In experiments on AgAlSe2 (I-42d), the volume is 23.83 Å³/atom (diffraction). At the PET-MAD-S 1.6 (machine-learned potential) level, AgAlSe₂ [P-4m2] shows a volume of 24.5 A^3/atom.